Rh(100) surface kept at 390 K and dosed with copper at 0.3 ML/s; VASP (PBE); activation energy for terrace diffusion: 0.561 eV; activation energy for step descent: 0.402 eV; common logarithm of the number of islands per square centimeter: 12.52; relative exposed seed area (1 ML deposited): 7.47 %; fraction of atoms incorporated into the seed layer by exchange: 0.0 %
Cs2BeSiO4 (F-43m); DFT (r2SCAN); mean atomic volume: 14.4 A^3/atom
pyrochlore La2Zr2O7; PBEsol, quasi-harmonic to first order; direction-averaged linear CTE at 300 K from PBEsol: 10.3 ×10⁻⁶ K⁻¹; average α_L (PBEsol, 300–1000 K): 11.4 ×10⁻⁶ K⁻¹; PBEsol Grüneisen parameter γ at 300 K: 2.14 [measured: linear thermal expansion coefficient = 9.1 10⁻⁶/K (293 to 1273 K)]
Rb2ScInO4 (P-3m1); hybrid DFT (HSE06); theoretical minimum direct band gap: 4.21 eV
Th7Pt3 (P6_3mc), (10-10) surface; r²SCAN+rVV10; work function φ: 3.03 eV
Si: silicon with 3 N added, in charge state +1, structure baadb1; DFT (r2SCAN); E − E_initial: -0.85 eV
CsIr2Si2 (Fddd); DFT (r2SCAN); net spin moment: 0.00 μB per atom
NaPd3H2 (P-3m1); r²SCAN+rVV10; mean atomic volume: 12.0 A^3/atom
Na3InCl6 (P21/c); hybrid DFT (HSE06); theoretical E_gap: 5.19 eV
Mg2Zn5Ge4TeO18 (P3); DFT (r2SCAN); mean atomic volume: 10.1 A^3/atom
Ni24Si8C (P4/mmm), no spin; DFT (r2SCAN); mean atomic volume: 10.3 A^3/atom
SrMo2N3 (C2/m); r²SCAN+rVV10; net spin moment: 0.00 μB per atom
Rb2NbVO6 (Pmc2_1); hybrid DFT (HSE06); theoretical E_gap: 4.92 eV
surface with H3C–Si(NH)–O–Si(O)(O)–OCH3 dimers, strained by +1.5%; VASP (PBE, half hole); N(1s) core-electron binding energy shift: -1.43 eV; Si 2p binding energy shift of the right atom: 3.73 eV
NdPtSi (I4_1md); DFT (r2SCAN) (remark: 4f moments left out); net spin moment: 0.00 μB per atom
TiN on 2.65 nm HfO2 and 0.4 nm SiO2, oxygen plane with 2 N, contact plane with 4 Ir; our DFT code (PBE); threshold voltage V_th: 0.417 V; log₁₀ J_g: -6.67 A/cm²; channel charge per unit area: 4.61 10¹²/cm²; metal gate EWF: 4.62 eV; work of separation: 4.05 J m-2
NaSrAs (P-62m); r²SCAN+rVV10; mean atomic volume: 26.7 A^3/atom [measured: volume = 27.04 Å³/atom (diffraction)]
BaYPb (Pnma), (1 0 1) surface; DFT-PBE; work function φ: 2.31 eV
TlAsSe2 (P1); DFT (r2SCAN); ΔE_f: -0.27 eV atom⁻¹
SnCl2F2 (I4/mmm); r²SCAN+rVV10; mean atomic volume: 23.6 A^3/atom
Mg4RhPt (P4/mmm); DFT (r2SCAN); ΔE_f: -0.54 eV atom⁻¹
ordered TmNi2In0.5Al0.5 (Pmm2); DFT-PBEsol; ΔE_f: -0.53 eV atom⁻¹
Zr2Al3 (Fdd2); DFT (r2SCAN); ΔE_f: -0.57 eV atom⁻¹ [measured: formation enthalpy = -298 kJ/mol (orthorhombic Al3Zr2 type (oF40), 298 K, solution calorimetry in liquid Al)]
ZrGa2 (Cmmm); DFT (r2SCAN); net spin moment: 0.00 μB per atom